First-principles data

the trigonal Ag1 Al3 Ti2(11-20) surface in P3m1 (8.7 Å slab) was studied in rVV10, where its work function equals 3.93 eV.

Within MACE-MPA-0 (machine-learned potential), hcp Ba in P6_3/mmc is found to have a volume of 63.2 Å³/atom. As measured, Ba (Im-3m) has a volume of 62.50 Å³/atom (5 K, diffraction).

tetragonal Fe2 Mn1 Ni1 in P4mm was studied in MEAM (force field), where its bulk modulus equals 165 GPa.

A neutral In vacancy in ScZnIn2 in Cmcm (32-atom cell) was studied in HSE06 hybrid DFT, where its density of states within about 0.4 eV of the Fermi level equals 0.386 states/eV per atom.

Within GW (G0W0 from r2SCAN), a neutral H vacancy defect (site 1 of 3) in tetragonal B4 H16 Li1 Y1 in P-42m (periodic cell with 44 atoms) is found to have a computed gap between filled and empty levels of 3.992 eV.

the trigonal Co1 H6 K2 Mg1(11-20) surface in P-3m1 (8.6 Å slab) was studied in r2SCAN meta-GGA, where its surface energy equals 0.29 J/m2.

A neutral Ir vacancy defect in cubic Ge1 Ir1 V6 in Pm-3 (32-atom supercell, elemental reference states) was studied in r2SCAN+SOC, where its formation energy equals 5.43 eV.

Within r2SCAN meta-GGA, cubic Al3 Np1 in Pm-3m is found to have a largest spin moment on one atom of 3.727 μB. Measurements on it find an ordered moment of 1.2 μB (AuCu3 type, for Np, neutron diffraction or Mössbauer).

Neutral C in an interstitial position in cubic Ag7 Sn1 in Fm-3m (Ag-rich environment, 32 atoms per supercell) was studied in HSE06 hybrid DFT (remark: doubtful: it includes the strain energy of another functional's geometry), where its formation energy equals 4.36 eV.

tetragonal Ag1 K2 Li1 Se2 in P-4m2 was studied in HSE06 hybrid DFT (remark: doubtful: it includes the strain energy of another functional's geometry), where its energy of mixing from KAgSe and KLiSe in the P4/nmm structure equals -4.304 meV/atom.

the monoclinic O8 Pb2 Ti3(110) surface in C2/m (10.6 Å slab) was studied in HISS, where its computed band gap equals 4.35 eV.

the hexagonal Co1 Cu2(11-20) surface in P-6m2 (3.7 Å slab) was studied in HSEsol, where its computed band gap equals 0.00 eV.